Computed values

crystal, space group, case, theory, V/N [A^3/atom], measured
InAl3P2As2, No. 160, at 4 GPa, PET-MAD-S 1.6 (machine-learned potential), 21.8, -
SiGeO4, No. 4, -1.5% biaxial strain in the (001) plane, CHGNet 0.3.0 (machine-learned potential), 15.6, -
AlN (aluminum nitride), No. 225, -, PBEsol, 8.3, AlN (P63mc): volume 10.43 Å³/atom (diffraction)
B2 TiOs, No. 221, -, r2SCAN, 14.6, volume 14.61 Å³/atom (diffraction)
W2S3Se, No. 156, -, GFN1-xTB (tight binding), 17.4, -
WSSe, No. 187, -, GFN1-xTB (tight binding), 17.9, -
Cu3Sn, Pmmn, at 6 GPa, PBE, 13.9, Cu3Sn (Pmmn) at ambient pressure: volume 14.05 Å³/atom (diffraction)
rock-salt titanium carbide, No. 225, -, WC, 10.0, volume 10.13 Å³/atom (diffraction)
Cd4HgS5, No. 156, -, Stillinger-Weber (force field), 24.9, -
Zr4SSe6Te, P3m1, +1% biaxial strain in the (0001) plane, PBE+D3(BJ), 24.9, -
B2 LuIr, No. 221, -, LAK, 19.2, volume 18.46 Å³/atom (diffraction)
HgZn3S2Se2, P3m1, -, r2SCAN, 22.6, -